DFT results

When Ti$_2$Ga (P6$_3$/mmc, #194) is calculated with PBE, the formation energy from the elements is -0.4 eV atom⁻¹. Experiment gives Ti2Ga (P63/mmc) a formation enthalpy of -117 kJ/mol, or -0.404 eV per atom (give or take 0.015, by high-temperature direct synthesis calorimetry).

We ran SevenNet-l3i5 (machine-learned potential) on Nb$_4$AsP$_3$ (Pmm2, #25) (+0.75% axial strain in the [010] direction) and found that its V/N is 17 Å³/atom.

When WZrSi$_2$ (Pmc2$_1$, #26) is calculated with PBEsol (remark: doubtful: it includes the strain energy of another functional's geometry), the formation energy from the elements is -0.4 eV atom⁻¹.

When WHfS4 (P3m1) (on the lattice of WHfSe4) is calculated with rev-vdW-DF2, the calculated electronic band gap is 0.0 eV.